PBE+D3(BJ) run on Sn3ZnO4 (Pmm2), sheet, 3 layers finished: mean nearest-neighbour (NN) spacing = 2.123 Å, thickness between the outermost atoms = 11.88 Å, mean interlayer spacing ⟨d⟩ = 4.747 Å
optB86b-vdW run on TiMoGe2Si2 (C2), (100) surface, 8.4 Å film finished: work function Φ = 4.5 eV
r²SCAN+D4 run on InGaN2 (P3m1), (11-20) surface, 10.1 Å film (remark: doubtful: it includes the strain energy of another functional's geometry) finished: surface energy σ = 1.6 J m-2
PET-OMAD-S (machine-learned potential) run on CsCl-type caesium iodide finished: cell volume per atom = 46 A^3/atom [measured: volume = 47.62 Å³/atom (diffraction)]